Calculated properties

Within r2SCAN, CaZn2Ge2 in I4/mmm is found to have a calculated band gap Eg of 0.00 eV.
NiAlB in Cmcm, no. 63 was studied in PBE, where its calculated band gap Eg equals 0.00 eV.
lutetium oxide chloride (LuOCl) in Pmmn, no. 59 was studied in G0W0 with spin-orbit coupling, where its calculated band gap Eg equals 7.12 eV.
Within HSE06, rock-salt LaAs in Fm-3m is found to have a calculated band gap Eg of 0.00 eV.
As measured, Ag5PS4Cl2 (Amm2) has a band gap of 2.71 eV (powder, UV-vis-NIR diffuse reflectance). Within HSE06, Ag₅PS₄Cl₂ in Amm2, no. 38 is found to have a calculated band gap Eg of 2.58 eV.
Experiment gives OsP4 (P21/c) a band gap of 0.4 eV (r, CdP4 type, powder, 300 to 500 K, thermal gap, twice the resistivity activation energy, resistivity vs temperature). Within GW (G₀W₀@r2SCAN), α-OsP4 in P21/c (start: r²SCAN) is found to have a calculated band gap Eg of 1.12 eV.
KBe₂H₅ in C2/c, no. 15 was studied in HSE06, where its calculated band gap Eg equals 5.84 eV.
Be₂FeO₃ in Cm, no. 8 was studied in HSE06, where its calculated band gap Eg equals 3.60 eV.
Within HSE06, LiGeI₃ in Cm, no. 8 is found to have a calculated band gap Eg of 3.03 eV.
K₂AgCuO₄ in Amm2, no. 38 was studied in HSE06, where its calculated band gap Eg equals 2.75 eV.
perovskite sodium magnesium trifluoride in Pnma, no. 62 was studied in HSE06, where its calculated band gap Eg equals 9.56 eV.
In experiments on CaF2 (Fm-3m), the band gap is 11.8 eV (indirect). Within HSE06, fluorite calcium difluoride is found to have a calculated band gap Eg of 9.45 eV.
Within r2SCAN+rVV10, Ag2SnBr6 in P-31m is found to have a calculated band gap Eg of 1.13 eV.
As measured, Cs2NaYI6 (P21/c) has an optical gap of 3.65 eV (powder, diffuse reflectance). Within G0W0 with spin-orbit coupling, Cs₂NaYI₆ in Fm-3m, no. 225 is found to have a calculated band gap Eg of 5.28 eV.
In experiments on NaNO2 (Imm2), the optical gap is 3.14 eV (293 K). Within DD-r2SCANH, NaNO2 in Imm2 is found to have a calculated band gap Eg of 7.90 eV.
Within r2SCAN+U, V₂OF₅ in C2, no. 5 is found to have a calculated band gap Eg of 1.09 eV.
Within r2SCAN, Ra₂BaMoO₆ in C2/m, no. 12 is found to have a calculated band gap Eg of 2.32 eV.
thorium(IV) selenide (ThSe₂) in Pnma, no. 62 was studied in HSEsol, where its calculated band gap Eg equals 1.04 eV.
Within HSE06, thallium magnesium trichloride (TlMgCl₃) in Pm-3m, no. 221 is found to have a calculated band gap Eg of 5.37 eV.
tantalum tetraboride (TaB₄) in C2/m, no. 12 (no spin) was studied in r2SCAN, where its calculated band gap Eg equals 0.00 eV.
Within HSE06, Sr4PbO5 in P21/m is found to have a calculated band gap Eg of 3.79 eV.
monoclinic strontium zinc tungstate was studied in HSE06, where its calculated band gap Eg equals 4.61 eV.
NaSrBiO₃ in Cc, no. 9 was studied in HSE06, where its calculated band gap Eg equals 3.61 eV.
Os2TaIn in Fm-3m was studied in HSE06, where its calculated band gap Eg equals 0.19 eV.
Within HSEsol, CuSiB₆ in Aea2, no. 41 is found to have a calculated band gap Eg of 1.72 eV.
Within r2SCAN, Ti₃Mn₃GeAs₂ in P-62m, no. 189 is found to have a calculated band gap Eg of 0.00 eV.
Within HSE06, disodium peroxide (Na₂O₂) in P-62m, no. 189 is found to have a calculated band gap Eg of 3.99 eV.
tungsten tetrabromide oxide (WOBr₄) in I4, no. 79 was studied in HSE06, where its calculated band gap Eg equals 1.81 eV.
Ca₃MgB₁₆O₂₈ in Pm, no. 6 was studied in r2SCAN, where its calculated band gap Eg equals 6.09 eV.
Within r2SCAN, MgCuGa in Amm2 is found to have a calculated band gap Eg of 0.00 eV.
Ruddlesden-Popper dibarium stannate in I4/mmm, no. 139 was studied in HSE06, where its calculated band gap Eg equals 4.45 eV.
Within HSE06, K3Au3Sb2 in R-3m is found to have a calculated band gap Eg of 1.54 eV.